Simulation summary

## CuNa$_{3}$Te$_{2}$ (space group Ibam, #72)
r2SCAN meta-GGA results
atomic volume: 27.8 A^3/atom

## PbBa$_{3}$Br$_{8}$ (space group I4/mmm, #139)
HSE06 hybrid DFT results
calculated energy gap: 4.61 eV

## CoLiPO$_{4}$ (space group Pna2$_{1}$, #33)
r2SCAN+U results
atomic volume: 11.9 A^3/atom
measured: CoLiPO4 (Pnma): volume = 10.12 Å³/atom (298 K, diffraction)

## ScI$_{3}$ (space group P6$_{3}$/mmc, #194)
HSE06+D3 results
total magnetic moment per atom: 0.00 μB per atom

## DyAsS (space group Pnma, #62)
DFT (PBE) results
remark: 4f moments left out
total magnetic moment per atom: 0.00 μB per atom

## Fe$_{2}$MnCs$_{2}$Se$_{4}$ (space group Ibam, #72)
r2SCAN meta-GGA results
calculated smallest direct band-gap energy E$_{g}$,dir: 0.92 eV

## Ga$_{4}$Ti$_{3}$Li (space group P$\bar{4}$m2, #115)
r2SCAN meta-GGA results
atomic volume: 15.8 A^3/atom

## CuCl$_{3}$ (space group R$\bar{3}$, #148)
r2SCAN+rVV10 results
E$_{form}$: -0.60 eV per atom